Calculated properties

BaPb$_{3}$O$_{4}$ in Pm, monoclinic was studied in r2SCAN+D3(BJ), where its effective mass of electrons equals 0.42 m_0.
Within rev-vdW-DF2, the (001) facet of ZrNi$_{2}$Ge$_{3}$ in I4/mmm, tetragonal (11.9 Å thin film) (remark: doubtful: it includes the strain energy of another functional's geometry) is found to have a surface energy σ of 1.28 J m-2.
Within DFT-PBEsol, the (100) facet of C38-type MnAlGe (7.7 Å thin film) is found to have a calculated VBM–CBM gap of 0.00 eV. Experimentally, bulk MnAlGe (P4/nmm) has a band gap of 0 eV (metallic, no gap).
The (11$\bar{2}$0) facet of VMo$_{2}$CrN$_{4}$ in P$\bar{6}$m2, hexagonal (6.9 Å thin film) was studied in DFT (LDA) (remark: doubtful: it includes the strain energy of another functional's geometry), where its surface energy σ equals 3.24 J m-2.
A neutral palladium-site vacancy (V$_{\mathrm{Pd}}$) in RbPdCuF$_{5}$ in Imma, orthorhombic (relative to the pure elements, supercell of 32 atoms) was studied in SevenNet-0 (machine-learned potential), where its defect formation energy equals 1.25 eV.
LaAu2In in P63/mmc was studied in DFT-PBEsol, where its second-order elastic constant C$_{33}$ equals 141.1 GPa, its second-order elastic constant C$_{44}$ equals 29.74 GPa, its ν (Hill average) equals 0.351, its polycrystalline longitudinal elastic wave velocity v$_{l}$ equals 3.386 km/s, its transverse elastic wave velocity in the polycrystal equals 1.622 km/s and its Debye temperature from elastic wave velocities equals 190.8 K.
An ultrathin sheet of Sn$_{2}$PtS$_{6}$ in C2/m, monoclinic (2-layer) was studied in DFT (LDA), where its directionally averaged hole effective mass (harmonic mean) equals 0.498 m_0.
Within DFT-PBEsol, Bi substituting for Te in a sheet of TaWS3Te (1 in 6) is found to have an average DOS within approximately ±0.4 eV of the Fermi level of 0.455 states/eV per atom.